Computed values

compound & symmetry & measured & theory & result \\
\hline
tetragonal Bi$_{2}$O$_{2}$Se & I4/mmm & static permittivity 510 (in the basal plane, oscillator fit to far-infrared reflectivity) & r²SCAN+rVV10 & static dielectric constant 237.0 \\
C15 GdAl$_{2}$ & - & saturation moment per atom 2.37 μB (MgCu2 type, single crystal, 4.2 K, induction magnetometry) & PBE0 & magnetic moment 2.46 μB/atom \\
monoclinic GaCl$_{3}$ & C2/m & volume 29.31 Å³/atom (diffraction) & hybrid DFT (HSE06) & volume 36.4 Å³/atom \\
tetragonal rutile SnO$_{2}$ & - & a = 4.75, c = 3.19 Å (rutile type) & DFT (r2SCAN) & lattice constant a 4.760 Å; lattice constant c 3.201 Å \\